First-principles data

At the hybrid DFT (HSE06) level, CsBi5Te8 (space group C2/m) shows a calculated bandgap of 1.19 eV. According to r2SCAN+rVV10, tetragonal AlPS4 (aluminium thiophosphate) (space group P-42c, #112) has a calculated bandgap of 2.94 eV. At the DD-r2SCANH with spin-orbit coupling level, tetragonal CsBrF (space group I4/mmm, #139) shows a calculated bandgap of 5.50 eV. According to DFT (PBE), cubic TiCu4Ag intermetallic (space group F-43m, #216) has a calculated bandgap of 0.00 eV. According to an optimally tuned hybrid with spin-orbit coupling, rhombohedral cesium lead trifluoride has a calculated bandgap of 5.29 eV. According to hybrid DFT (HSE06), hexagonal LiSr2CuAs2 (lithium strontium copper arsenide) (space group P-6m2, #187) has a calculated bandgap of 1.25 eV. At the DFT (r2SCAN) level, Ce2RuCN2 (space group Immm) shows a calculated bandgap of 0.00 eV. At the hybrid DFT (HSE06) level, trigonal Ti2PoO6 (space group P-31m, #162) shows a calculated bandgap of 2.44 eV. Measurements on TlAsTe2 (amorphous) find an optical gap of 0.62 eV (300 K). According to hybrid DFT (HSE06), rhombohedral TlAsTe2 (space group R-3m, #166) has a calculated bandgap of 0.48 eV. At the optB86b-vdW level, rhombohedral YSiTe3 (space group R-3, #148) shows a calculated bandgap of 0.85 eV. According to hybrid DFT (HSE06), monoclinic BaAsS3 (space group P2_1/c, #14) has a calculated bandgap of 3.27 eV. In experiments on Hg3S2Cl2 (I213), the band gap is 2.56 eV (indirect). According to hybrid DFT (HSE06), corderoite (Hg3S2Cl2) has a calculated bandgap of 3.14 eV. According to r2SCAN+rVV10, orthorhombic MnSn2F6 (manganese tin fluoride) (space group Fmm2, #42) has a calculated bandgap of 3.57 eV. According to hybrid DFT (HSE06), cubic RhPS (space group P2_13, #198) has a calculated bandgap of 2.25 eV. According to DFT (r2SCAN), hexagonal CsScSn intermetallic (space group P6_3/mmc, #194) has a calculated bandgap of 0.00 eV. According to hybrid DFT (HSE06), orthorhombic NbTaSe2Cl2 (space group Pmn2_1, #31) has a calculated bandgap of 1.32 eV. Measurements on SrLi2GeS4 (I-42m) find an optical gap of 3.75 eV (at an unstated temperature, from the absorption edge). At the GW (G0W0@r2SCAN) level, tetragonal SrLi2GeS4 (space group I-42m, #121) shows a calculated bandgap of 4.05 eV. At the DFT (r2SCAN) level, rhombohedral K2CdTe2O6 (space group R-3m, #166) shows a calculated bandgap of 3.98 eV. According to hybrid DFT (HSE06), orthorhombic PbLuCuS3 (lead lutetium copper sulfide) (space group Cmcm, #63) has a calculated bandgap of 2.35 eV. According to DFT (r2SCAN), copper(II) aluminate spinel has a calculated bandgap of 0.00 eV. At the DFT (r2SCAN) level, NaZnInTe3 (space group P21) shows a calculated bandgap of 1.65 eV. According to DFT (r2SCAN), KCu8Se8 (space group Cmmm) has a calculated bandgap of 0.00 eV. According to hybrid DFT (HSE06), tetragonal MgLi4SeS2 (space group I-4m2, #119) has a calculated bandgap of 4.07 eV. According to G0W0 with spin-orbit coupling, orthorhombic Na2AsH (space group Cmcm, #63) has a calculated bandgap of 2.44 eV.